Simulation summary

compound & symmetry & case & functional & remark & computed band gap [eV] & measured \\
\hline
HfRu$_{2}$Si & Fm$\bar{3}$m & - & MS-B86bl & - & 0.5 & - \\
SrMgPt$_{2}$Ga$_{4}$ & Amm2 & - & WC & - & 0.0 & - \\
Ga$_{5}$Sc$_{3}$N$_{8}$ & P3m1 & - & GW (G0W0@r2SCAN) & - & 3.4 & - \\
BAl2N3 & Cc & -2% biaxial strain in the (100) plane & hybrid DFT (HSE06) & - & 4.2 & - \\
BaAgSn & P6$_{3}$/mmc & - & hybrid DFT (HSE06) & - & 0.0 & - \\
NaAgO$_{2}$ & C2/c & - & HSEsol+SOC & - & 2.9 & - \\
L12 Ni$_{3}$Co & Pm$\bar{3}$m & +2.4% (001) biaxial strain, out-of-plane dimension fixed & r2SCAN+rVV10 & - & 0.0 & - \\
Mg$_{3}$ZnO$_{4}$ & Cmmm & under biaxial strain of -2% in the (001) plane & evGW@r2SCAN & - & 7.2 & - \\
fluorite-type strontium chloride & - & under biaxial strain of -4.5% in the (001) plane & DFT (r2SCAN) & - & 5.6 & unstrained SrCl2 (Fm-3m): band gap 7.5 eV (Cl K and L2) \\
silver tantalate (AgTaO$_{3}$) & C2/m & under biaxial strain of -1.6% in the (010) plane & hybrid DFT (HSE06) & - & 3.3 & - \\
Al$_{4}$AsSb$_{3}$ & P3m1 & - & hybrid DFT (HSE06) & - & 0.9 & - \\
CuAu-type copper indium diselenide & - & under biaxial strain of +3% in the (001) plane & hybrid DFT (HSE06) & - & 0.5 & unstrained CuInSe2 (chalcopyrite, I-42d): band gap 1.04 eV (single crystal, 300 K, spectroscopic ellipsometry) \\
Lu$_{2}$ScInN$_{4}$ & P4/mmm & - & hybrid DFT (HSE06) & - & 1.0 & - \\
VW2C2 & Immm & - & hybrid DFT (HSE06) & - & 0.0 & - \\
scandium tantalate (ScTaO$_{4}$) & I4$_{1}$/a & - & DFT (r2SCAN) & - & 4.3 & - \\
SbInO$_{3}$ & R3c & - & hybrid DFT (HSE06) & doubtful: this method may have relaxed the cell to another structure than the given one & 4.1 & - \\
In3GaAsSb3 & Pm & - & HSEsol & - & 0.0 & - \\
Na$_{2}$MgGeSe$_{4}$ & I$\bar{4}$ & external pressure of 1 GPa & hybrid DFT (HSE06) & - & 3.0 & - \\
CsRbMg$_{3}$SiAs$_{4}$ & P2 & sheared by +3% between the [010] and [100] axes & DFT (r2SCAN) & - & 1.5 & - \\
La$_{3}$Fe$_{6}$SiGe$_{2}$ & C2/m & - & DFT (r2SCAN) & - & 0.0 & - \\
K2Na2GeO4 & C2/m & - & r2SCAN50 & - & 5.2 & - \\
SrSn$_{4}$Se$_{5}$ & Immm & uniaxial [010] strain of -2% & hybrid DFT (HSE06) & - & 0.4 & - \\
BaIr$_{2}$Ru & R3m & in the unit cell of BaIr$_{2}$Ni & HISS & - & 0.0 & - \\
Pd$_{5}$AgS & P4/mmm & - & hybrid DFT (HSE06) & - & 0.0 & - \\
Ba$_{2}$H$_{3}$Cl & P$\bar{3}$m1 & - & HISS & - & 3.4 & - \\
MoPd$_{2}$Ir & Cmcm & - & HSEsol & - & 0.0 & - \\
InGaAl2N4 & Amm2 & - & LC-ωPBE & doubtful: the run may have ended in a false, metastable or unconverged electronic or spin state & 8.2 & - \\
Zr$_{3}$TiN$_{4}$O$_{2}$ & Amm2 & - & hybrid DFT (HSE06) & - & 2.3 & - \\
HfRh$_{2}$Fe & P4/mmm & - & PBEsol+SOC & not the ground state & 0.0 & - \\
LaYBi$_{2}$ & R$\bar{3}$m & +1% (10$\bar{1}$0) biaxial strain, out-of-plane dimension fixed & DFT (r2SCAN) & - & 0.0 & - \\
cubic perovskite CaNbO$_{3}$ & - & - & hybrid DFT (HSE06) & - & 0.0 & - \\
GaPO4 & I-4 & +1.5% uniaxial strain along [110] & hybrid DFT (HSE06) & - & 6.9 & unstrained GaPO4 (P3121): band gap 7.1 eV \\